trigonal Zn2Cd3MgO6 (space group P3m1, no. 156) was studied in GGA-PBE, where its a equals 3.445 angstrom, its unit cell dimension c equals 34.12 angstrom, its mass density equals 5.572 g cm⁻³ and its avg. NN distance rNN equals 2.062 angstrom.

Within GGA-PBEsol, trigonal PbSi5 (space group P3m1, no. 156) is found to have a mass density of 4.240 g cm⁻³, an avg. NN distance rNN of 2.393 angstrom, an a of 3.986 angstrom, a unit cell dimension c of 9.894 angstrom and an average distance from the Pb site to its 4 nearest neighbors of 2.587 angstrom.

Within r2SCAN0, orthorhombic tantalum pentoxide (space group Cmmm, no. 65) ((001) plane strained biaxially by +2.25%, remaining dimensions unchanged) is found to have a theoretical Eg^dir of 5.206 eV. When unstrained Ta2O5 (Amm2) is measured, the band gap is 4.0 eV (powder, diffuse reflectance).

trigonal ordered Ge0.75Si0.25 (space group P3m1, no. 156) ((0001) biaxial strain, ε = -0.75%) was studied in LDA (remark: without LO-TO splitting), where its highest Γ-point phonon frequency equals 410 cm-1.

Within HSEsol, orthorhombic Ti2WHfO8 (space group Cmmm, no. 65) (uniaxially strained by -2% along [100]) is found to have a theoretical band-gap energy of 0.0 eV.

Within GGA-PBEsol, HgSO4 (space group Pmn21) is found to have a Hill-averaged shear modulus GH of 19.35 GPa and a Young's modulus (Voigt–Reuss–Hill average) of 52.74 GPa.

orthorhombic NbLa3O7 (space group Cmcm, no. 63) ((001) biaxial strain, ε = +2%) was studied in PET-OMat-S+D3(BJ) (machine-learned potential), where its V/N equals 15 A^3/atom. Measurements on unstrained NbLa3O7 (Cmcm) find a volume of 15.01 Å³/atom (diffraction).

Within PET-OMAD-S (machine-learned potential), tetragonal CrLa2O6 (space group I-42m, no. 121) is found to have a V/N of 16 A^3/atom. Measurements on CrLa2O6 (C2/c) find a volume of 14.26 Å³/atom (diffraction).

Within GGA-PBE, K4ZnBiAs (space group R3m) (+1% biaxial strain in the (10-10) plane, other dimensions held) is found to have a total energy per atom referenced to zero strain of 0.837 meV/atom and a mean in-plane normal stress in the tension-positive convention of 0.313 GPa.

monoclinic ordered Sn0.5Si0.5O2 (space group P21, no. 4) ((010) biaxial strain, ε = -1.5%) was studied in GGA-PBEsol (remark: doubtful), where its hole effective mass (harmonic mean over directions) equals 4.591 m0.

Within PET-MAD-S 1.6 (machine-learned potential), cubic gallium(II) sulfide (space group Fm-3m, no. 225) is found to have a V/N of 18 A^3/atom. In experiments on GaS (P63/mmc), the volume is 21.57 Å³/atom (diffraction).

tetragonal lithium tantalate (space group P4/mbm, no. 127) was studied in GGA-PBE, where its total energy with respect to the R3c structure equals 87.76 meV/atom.

cubic barium titanate (space group Pm-3m, no. 221) was studied in r²SCAN, where its V/N equals 13 A^3/atom. In the lab, it shows a volume of 12.86 Å³/atom (diffraction).

Within GW (G0W0 from PBE), trigonal HfSiC2 (space group P3m1, no. 156) is found to have a theoretical band-gap energy of 1.6 eV.

Within GGA-PBEsol, orthorhombic ordered W1.5Mo0.5Ru (space group Amm2, no. 38) (pressurized to 4 GPa) is found to have an a of 3.850 angstrom, a b-axis length of 3.857 angstrom, a unit cell dimension c of 11.95 angstrom, a mass density of 15.89 g cm⁻³, an avg. NN distance rNN of 2.681 angstrom and a shortest bond length from Ru to its first coordination sphere of 2.681 angstrom.

FePtPdNi (space group Pmmm) (+1.2% biaxial strain in the (100) plane) was studied in GGA-PBEsol, where its theoretical band-gap energy equals 0.0 eV.